Simulation summary

RhFeTi4 [P4/mmm], (110) slab, slab thickness = 8.5 Å by vdW-DF2 (remark: doubtful: it includes the strain energy of another functional's geometry) → surface energy 1.74 J/m2
tetragonal TiSrO3, Rh replacing Sr, site fraction 1/8 by N12 → net spin moment of the cell 3 μB, largest spin moment on one atom 2.181 μB
AlNaSe2 [C2/c], (010) slab, slab thickness = 4.4 Å by PBEsol → surface energy 0.15 J/m2
Al2In3P3Sb2 [R3m], (11-20) slab, slab thickness = 6.3 Å by AM05 (remark: doubtful: it includes the strain energy of another functional's geometry) → surface energy 0.56 J/m2
H4MnO2Br2 [C2/m] by PBEsol+DMFT (remark: not the ground state) → largest lasting moment of a d shell in the paramagnet 4.865 μB, largest instantaneous moment of a d shell 4.878 μB
Cu3Au-type Pt3V, Ga replacing vanadium, site fraction 1/8 by mBEEF → density of states within about 0.4 eV of the Fermi level 0.795 states/eV per atom, spin polarisation near the Fermi level 50.57 %, net spin moment of the cell 9.623 μB, largest spin moment on one atom 1.847 μB
ZnAg4Sc5 [P4/mmm] by MACE-MPA-0 (machine-learned potential) → volume 20.1 Å³/atom
Sn2Al3CoSc3 [P31m], Ga replacing Al, site fraction 1/9 by r²SCAN → density of states within about 0.4 eV of the Fermi level 0.418 states/eV per atom
Zn5Ba [Cmcm], Cd replacing Zn (site 2 of 3), site fraction 1/20 by PET-OMAD-S (machine-learned potential) → substitution energy 0.18 eV
FeMoV2 [P4/mmm], Ni replacing Fe, site fraction 1/8 by PET-OMat-S (machine-learned potential) → substitution energy 0.20 eV
CdLiCsTe2 [I-4m2], (100) slab, slab thickness = 11.5 Å by HSE06 → electron affinity 2.72 eV
AuSb [R-3m] by PBEsol → density of states within about 0.4 eV of the Fermi level 0.439 states/eV per atom
rock-salt HfC, Au replacing Hf, site fraction 1/16 by r²SCAN → substitution energy 7.38 eV
CuAu-ordered AlCuSe2 [P-4m2], Pb replacing Cu, site fraction 1/8 by LDA → theoretical widest gap near the Fermi level 0.885 eV, theoretical gap between filled and empty levels 0.000 eV; vs expt.: undoped AlCuSe2 (I-42d): band gap = 2.67 eV (295 K)
trigonal GeSb4Te7, Mg replacing Sb (site 1 of 2), site fraction 1/16 by r2SCAN+SOC (remark: doubtful: it includes the strain energy of another functional's geometry) → substitution energy -1.55 eV
AgPd2V [P4/mmm], Cu replacing Pd, site fraction 1/16 by r²SCAN → substitution energy 0.57 eV
Ga7P4As2Sb [Cm], neutral Ga vacancy defect (site 7 of 7), 42-atom supercell, referenced to the pure elements by r²SCAN → defect formation energy 4.38 eV
LaPdIn4 [Cmcm] by HSE06 (remark: doubtful: it includes the strain energy of another functional's geometry) → energy of formation -0.67 eV/atom
Ni2PTe2 [P6_3/mmc], Al replacing Ni, site fraction 1/12 by PET-OMat-S (machine-learned potential) (remark: doubtful: it includes the strain energy of another functional's geometry) → substitution energy -0.21 eV
Ni4CoFe2 [I4/mmm] by r²SCAN → energy of formation -0.02 eV/atom
Rb2CuAuCl6 [I4/mmm], (100) surface, 7.0 Å film by PBEsol → electron affinity 5.10 eV
Rh3W [P6_3/mmc], (10-11) slab, slab thickness = 6.4 Å by r²SCAN → density of states within about 0.2 eV of the Fermi level 1.126 states/eV per atom
AlIn2Zr [I4/mmm] by PBEsol → elastic constant C13 48.08 GPa, elastic constant C33 171.0 GPa, elastic constant C44 68.26 GPa, Poisson's ratio (Hill average) 0.220, longitudinal speed of sound in a polycrystal 5.041 km/s, transverse speed of sound in a polycrystal 3.021 km/s
Y6CSe5 [C2/m], neutral Se interstitial, 36-atom cell, from the pure elements by rev-vdW-DF2 (remark: doubtful: it includes the strain energy of another functional's geometry) → defect formation energy 1.40 eV